| Crystal | Space group | Case | Method | Remark | Result |
|---|---|---|---|---|---|
| Sn5Te6 | R-3m | (0001) surface | r2SCAN meta-GGA | - | vacuum work function 5.08 eV |
| Ta$_4$SiS$_8$ | P6$_3$/mmc, #194 | - | r2SCAN meta-GGA | - | volume 18.1 Å^3/atom |
| FePd3 | P4/mmm | - | r2SCAN meta-GGA | - | volume 14.3 Å^3/atom |
| CdBe4Te5 | I-4 | (312) surface | r²SCAN+rVV10 | - | surface energy 0.51 J/m² |
| Y$_2$ThGeON$_4$ | I4/mcm, #140 | - | HSE06 hybrid DFT | - | calculated direct gap E$_g$^dir 3.65 eV; calculated electronic band gap E$_g$ with SOC included 3.48 eV |
| K$_6$Sc$_7$Zr$_{14}$O$_{14}$N$_{14}$ | R3, #146 | - | r2SCAN meta-GGA | - | density 5.16 g/cc; decomposition energy ΔE$_d$ (compound minus competing phases) 44 meV/atom; cohesive energy of the solid 6.48 eV/atom; total density of states (TDOS) at E$_F$ 0.12 per eV per atom |
| BaHgSe$_2$ | Pca2$_1$, #29 | - | r²SCAN+rVV10 | - | modulus of rigidity 14 GPa; elastic modulus (E) 34 GPa |
| Mn4Ir7Si6 | Im-3m | - | r2SCAN meta-GGA | - | E$_f$ -0.59 eV/atom |
| Hg$_4$Sc$_3$Hf$_6$N$_8$ | P$\bar{3}$m1, #164 | - | r2SCAN meta-GGA | - | density 11.68 g/cc; decomposition energy ΔE$_d$ (compound minus competing phases) 21 meV/atom; cohesive energy of the solid 5.91 eV/atom; total density of states (TDOS) at E$_F$ 0.27 per eV per atom |
| PdTiF$_8$ | C2, #5 | - | r²SCAN+rVV10 | - | magnetization M 0.00 μB/atom |
| Lu$_2$PtSi$_3$ | P6/mmm, #191 | H at an interstitial site ($\mathrm{H_{i}}$) | r2SCAN meta-GGA | - | interstitial hydrogen binding energy 0.01 eV; V(host + one H atom) − V(host) 1.8 Å³; ΔM$_{tot}$ of the cell on adding one H atom 0.00 μB |
| SrCa2O3 | P-3m1 | interstitial Ru | r²SCAN, against HSE06's band edges | - | donor depth below E$_c$ 1.92 eV; acceptor transition level relative to the valence band maximum 3.88 eV; deepest defect level measured from the nearest band edge 2.45 eV |
| Pt$_2$SnSb | P$\bar{6}$m2, #187 | - | r2SCAN meta-GGA | - | elastic modulus (E) 118 GPa |
| CaMgS$_2$ | P3m1, #156 | - | r²SCAN+rVV10 | - | magnetization M 0.00 μB/atom |
| TmAuS$_2$ | Pnma, #62 | - | HSE06 hybrid DFT | 4f levels left out | calculated direct gap E$_g$^dir 3.00 eV |
| BaFe3Si3 | P63/m | - | r2SCAN meta-GGA | - | density 4.51 g/cc; decomposition energy ΔE$_d$ (compound minus competing phases) 284 meV/atom; cohesive energy of the solid 4.34 eV/atom; total density of states (TDOS) at E$_F$ 0.32 per eV per atom |
| YIrO3 | R-3 | - | HSE06 hybrid DFT | - | volume 12.5 Å^3/atom |
| Ni3GeN | Cmcm | - | DFT (PBEsol) | - | bulk modulus B$_0$ 192 GPa |
| Ni$_2$GaSi$_3$ | Pn$\bar{3}$m, #224 | - | revTPSS | - | volume 13.2 Å^3/atom |
| HfAs$_2$O$_5$ | Pbcn, #60 | - | r2SCAN meta-GGA | - | volume 14.2 Å^3/atom |
| ordered Ba$_{0.5}$Ca$_{1.5}$La$_3$Sc$_2$Mg$_3$Ge$_5$H$_3$ | P4mm, #99 | - | r2SCAN meta-GGA | - | volume 21.4 Å^3/atom |
| CsRh$_3$O$_6$ | P$\bar{4}$, #81 | - | r2SCAN meta-GGA | - | modulus of rigidity 30 GPa; elastic modulus (E) 82 GPa |
| W5Al2B4 | Immm | neutral Al vacancy, Al-rich | r2SCAN meta-GGA | - | formation energy E$_f$ 0.42 eV |
| CaTh(AsO$_4$)(PO$_4$) | I$\bar{4}$m2, #119 | - | a hybrid's calculation of manganese's light (HSE06 ΔSCF on r²SCAN+U's structure, scaled to measurement) | - | emission energy E$_{em}$ of Mn²⁺ 2.54 eV |
| MgRhO$_3$ | R$\bar{3}$, #148 | - | r2SCAN meta-GGA | - | magnetization M 0.20 μB/atom |
| Sc$_3$B$_4$Sb | P$\bar{6}$m2, #187 | - | r2SCAN meta-GGA | - | volume 13.0 Å^3/atom |
| K$_3$WAsSe$_3$ | Pnma, #62 | - | r2SCAN meta-GGA | - | modulus of rigidity 8 GPa; elastic modulus (E) 20 GPa |
| MgBe$_2$Cl$_6$ | Fdd2, #43 | - | r2SCAN meta-GGA | - | volume 24.9 Å^3/atom |
| Hf$_4$MoN$_5$ | I4/m, #87 | - | r2SCAN meta-GGA | - | modulus of rigidity 142 GPa; elastic modulus (E) 365 GPa |
| Y$_3$BO$_6$ (yttrium oxyborate) | Pnma, #62 | (121) surface plane | r2SCAN meta-GGA | - | surface energy 1.24 J/m² |
| Mg3Cu2Al | Fd-3m | (211) surface | r2SCAN meta-GGA | - | surface energy 1.20 J/m² |
| Sr$_2$ZrTaO$_6$ | P2$_1$/c, #14 | - | r2SCAN meta-GGA | - | magnetization M 0.00 μB/atom |